DFT results

When calcium magnesium oxide (Pmmn) ((001) in-plane biaxial strain of +1.6%) is calculated with r2SCAN+D3(BJ)-ATM (remark: without LO-TO splitting), the highest-frequency Γ mode without LO–TO splitting is 542 cm-1.
In experiments on InNbO4 (P2/c), the highest zone-centre phonon is 817 cm⁻¹ (powder, Raman spectroscopy). We ran DFT (PBEsol) on indium niobate (F4̄3m) (remark: without LO-TO splitting) and found that its highest-frequency Γ mode without LO–TO splitting is 976 cm-1.
When S₃Sb₆Se₂Te₄ (Cm) (under 1.5 GPa pressure) is calculated with PET-OMat-S+D3(BJ) (machine-learned potential) (remark: without LO-TO splitting), the highest-frequency Γ mode without LO–TO splitting is 251 cm-1.
We ran DFT (PBEsol) on ZrSn2C3 (Imm2) (remark: without LO-TO splitting) and found that its highest-frequency Γ mode without LO–TO splitting is 633 cm-1.
We ran DFT (PBEsol) on AlAu₅Hf (P4/mmm) (remark: without LO-TO splitting) and found that its highest-frequency Γ mode without LO–TO splitting is 292 cm-1.
We ran MACE-MPA-0 (machine-learned potential) on Hf2PtPd (Amm2) (remark: without LO-TO splitting) and found that its highest-frequency Γ mode without LO–TO splitting is 153 cm-1.
We ran hybrid DFT (HSE06) on aluminum phosphate (P2₁) ((001) in-plane biaxial strain of -1.2%) (remark: without LO-TO splitting) and found that its highest-frequency Γ mode without LO–TO splitting is 1281 cm-1.
When titanium diselenide (Pbcn) is calculated with GFN1-xTB (tight binding) (remark: doubtful: it relaxed to a cell whose proportions differ from the given one's by over 8%; without LO-TO splitting), the highest-frequency Γ mode without LO–TO splitting is 260 cm-1.